Q: What does r²SCAN give for orthorhombic Si2CGe [Pmc21] (-1.5% biaxial strain in the (100) plane, other dimensions held)?
A: The D(E) averaged from about 0.2 eV below to about 0.2 eV above EF is 0.053 states/eV per atom, the energy relative to the unstrained structure is 7.679 meV/atom and the average in-plane stress (tensile positive) is -5.590 GPa.

Task: estimate the WC result for orthorhombic cesium lead iodide (CsPbI3) [Cmcm] (+0.8% biaxial strain in the (001) plane).
Answer: energy relative to the unstrained structure 0.118 meV/atom and average in-plane stress (tensile positive) 0.174 GPa

Task: estimate the SevenNet-l3i5 (machine-learned potential) result for tetragonal Fe4CoGa5 [P4/mmm].
Answer: compression modulus 134 GPa

Q: What does r²SCAN+D3(BJ)-ATM give for Mg2La2Sb2As [I4/mmm]?
A: The heat of formation is -0.98 eV atom⁻¹.

Task: estimate the BEEF-vdW result for triclinic C15H10O2 [P-1] (at 0.5 GPa) (remark: doubtful: the cell isn't fully relaxed).
Answer: calculated energy gap 1.87 eV

Q: What does GGA-PBEsol give for tetragonal CsRbMnCl4Br2 [I-4m2] (on the lattice of CsKMnCl4Br2)?
A: The highest spin moment of any atom is 2.832 Bohr magnetons.

Q: What does HSE give for Co3PdPt2 [Amm2]?
A: The D(E) averaged from about 0.2 eV below to about 0.2 eV above EF is 0.349 states/eV per atom, the spin polarisation of the electronic states near the Fermi level is -34.15 % and the highest spin moment of any atom is 2.384 Bohr magnetons.

Task: estimate the r²SCAN result for NaB6C [Amm2] (+3% biaxial strain in the (001) plane, other dimensions held) (remark: doubtful).
Answer: hole effective mass (harmonic mean over directions) 0.563 mₑ

Q: What does WC give for rhombohedral Li2HCl [R-3m] (+3% biaxial strain in the (0001) plane, other dimensions held)?
A: The lowest Γ-point phonon frequency excluding acoustic modes (imaginary reported as negative) is 201.5 cm-1.

Task: estimate the r²SCAN result for monoclinic MnAu8Cu2 [C2/m] (+1.5% biaxial strain in the (100) plane, other dimensions held).
Answer: calculated energy gap 0.00 eV

Q: What does rVV10 give for monoclinic XeC2O4F2 [C2/m] (at 6 GPa)?
A: The calculated energy gap is 2.74 eV.

Task: estimate the r²SCAN result for Zr3MoRu2Si3 [Amm2] (-0.5% uniaxial strain along [001]).
Answer: energy relative to the unstrained structure 0.411 meV/atom and uniaxial stress (+ tensile, − compressive) -1.389 GPa

Q: What does PBE0 give for Zn3HgSe4 [Pmm2] (Pm order) (remark: doubtful: it includes the strain energy of another functional's geometry)?
A: The E − E(Pmm2 ordering) is 0.034 meV/atom.

Task: estimate the r²SCAN result for monoclinic ordered Ta1.5Nb0.5Ru [Pm].
Answer: D(E) averaged from about 0.4 eV below to about 0.4 eV above EF 0.780 states/eV per atom

Task: estimate the N12 result for trigonal ordered Hf0.5Zr0.5SeTe [P-3m1] (+1% biaxial strain in the (0001) plane, other dimensions held).
Answer: calculated energy gap 0.00 eV

Q: What does HSE give for tetragonal molybdenum disilicide (MoSi2) [P4/mmm]?
A: The D(E) averaged from about 0.2 eV below to about 0.2 eV above EF is 0.237 states/eV per atom and the average band velocity magnitude at EF is 4.644 10⁵ m/s.

Q: What does vdW-DF-cx give for Cd4IrAuIn2 [P-6m2] (remark: doubtful: it includes the strain energy of another functional's geometry)?
A: The heat of formation is -0.08 eV atom⁻¹.

Task: estimate the GGA-PBEsol result for Mo3RuCN [Imm2] (+1% uniaxial strain along [100]).
Answer: energy relative to the unstrained structure 1.798 meV/atom and uniaxial stress (+ tensile, − compressive) 5.008 GPa

In experiments on unstrained LaGa2 (P6/mmm), the band gap is 0 eV (a metal, no gap).
Task: estimate the HSE result for hexagonal LaGa2 [P6/mmm] (on the lattice of CaGa2) (remark: doubtful: it relaxed to a cell whose proportions differ from the given one's by over 8%).
Answer: calculated energy gap 0.00 eV

Task: estimate the PET-OMat-S (machine-learned potential) result for Co4Al3Ni3 [P3m1].
Answer: compression modulus 152 GPa

Task: estimate the GGA-PBEsol result for rhombohedral HgInAsSe [R3m].
Answer: average volume per atom 28.6 A^3/atom

Q: What does r²SCAN give for rhombohedral BaCdS2O8 [R-3]?
A: The average volume per atom is 13.5 A^3/atom.

In the lab, unstrained C2H7N3O2 (P-1) shows a volume of 7.98 Å³/atom (293 K, diffraction).
Task: estimate the MACE-MPA-0+D3(BJ) (machine-learned potential) result for triclinic C2H7N3O2 [P-1] (+2.4% biaxial strain in the (010) plane).
Answer: average volume per atom 8.9 A^3/atom

Q: What does EAM (force field) give for tetragonal Fe3Co3Ni [I4mm]?
A: The elastic constant C44 is 100.9 GPa, the ν_VRH is 0.353, the longitudinal sound speed in the polycrystalline material is 4.979 km/s, the transverse acoustic velocity vT in polycrystalline form is 2.370 km/s and the Debye characteristic temperature from elastic data is 353.3 K.